Q: What does GGA-PBE give for SrCu₂PbSe₄ (space group Ama2)?
A: The volume is 26.0 Å³/atom.

Q: What does PET-OMat-S (machine-learned potential) give for manganese gallium nitride (Mn₃GaN) (space group Pm-3m)?
A: The volume is 10.8 Å³/atom.
In the lab, Mn3GaN (Pm-3m) shows a volume of 11.85 Å³/atom (diffraction).

Task: estimate the r2SCAN+rVV10 result for germanium diselenide (GeSe₂) (space group P-3m1).
Answer: volume 23.1 Å³/atom

Q: What does GGA-PBEsol give for LaFeAl2O6 (space group I-42m) (remark: not the ground state)?
A: The volume is 10.0 Å³/atom.

Task: estimate the LDA result for CaC2 (space group P-1) (started as P-1 (form 1)).
Answer: volume 14.8 Å³/atom
As measured, it has a volume of 16.32 Å³/atom (diffraction).

Q: What does SevenNet-l3i5 (machine-learned potential) give for Zr₄Al₂CN (space group P-3m1)?
A: The volume is 17.1 Å³/atom.

Task: estimate the GGA-PBE result for A15 trimolybdenum silicide.
Answer: volume 14.8 Å³/atom
Experimentally, it has a volume of 14.58 Å³/atom (diffraction).

Q: What does PET-OMAD-S (machine-learned potential) give for ordered PbS₀.₇₅Se₀.₂₅ (space group R-3m)?
A: The volume is 26.4 Å³/atom.

Task: estimate the vdW-DF-C09 result for lead titanate (PbTiO₃) (space group P4mm) (+3.6% isotropic strain within the (001) plane).
Answer: volume 12.7 Å³/atom
When unstrained PbTiO3 (P4mm) is measured, the volume is 12.62 Å³/atom (298 K, diffraction).

Q: What does SevenNet-l3i5 (machine-learned potential) give for wurtzite magnesium oxide?
A: The volume is 12.2 Å³/atom.
In the lab, MgO (Fm-3m) shows a volume of 9.34 Å³/atom (296 K, diffraction).

Task: estimate the GGA-PBEsol result for CuAuBrI (space group Pmm2).
Answer: volume 27.1 Å³/atom

Task: estimate the GGA-PBE result for K2CuAs (space group Cmcm) (at 4.5 GPa).
Answer: volume 24.7 Å³/atom